Computed values

Q: What does LDA give for In2NAs (space group Pm)?
A: The computed band gap is 0.00 eV.

Q: What does PBEsol give for Ti2Ta2Ru5Ni (space group P4mm) (lattice fixed to that of Ti2Ta2Co5Ni)?
A: The mean distance to the nearest neighbour is 2.522 Å and the mean distance from the Ru site to its first shell of neighbours is 2.694 Å.

Q: What does PBE+U give for CaCoV2O7 (space group P2_1)?
A: The computed gap between filled and empty bands at the mesh's k-points, which can be wider than the band gap (0 if under 0.1 eV) is 1.61 eV.

Q: What does RPBE give for In2Al5As7 (space group I-4m2)?
A: The hole mass (harmonic mean over directions) is 0.209 m_e.

Q: What does AM05+U give for MnAl2Te4 (space group Fmm2) (-0.8% (001) biaxial strain)?
A: The net magnetic moment is 0.00 μB per atom.

Task: estimate the rev-vdW-DF2 result for MoO3 (space group Cmcm) (ε_[001] = -2.4%, uniaxial).
Answer: volume 12.8 Å³ per atom
In experiments on unstrained MoO3 (Pnma), the volume is 12.69 Å³/atom (diffraction).

Q: What does WC give for Fe2Ni (space group I4/mmm) (started as I4/mmm)?
A: The net magnetic moment is 1.87 μB per atom.

Q: What does PBEsol give for LaTaO4 (space group P-4m2)?
A: The computed smallest direct gap is 2.481 eV.